First-principles data

| Crystal | Symmetry | Theory | Enthalpy of formation [eV per atom] | expt. |
|---|---|---|---|---|
| L12 Zr₃In | - | r²SCAN | -0.3 | - |
| DyPdIn | P-62m | r²SCAN | -0.9 | - |
| LaZn₂ | #194 | r²SCAN | -0.4 | LaZn2 (Imma): formation enthalpy -101 kJ/mol (give or take 0.061, at 298 K, by solution calorimetry in tin) |
| SrGa₂I₄ | #12 | r2SCAN+rVV10 | -0.9 | - |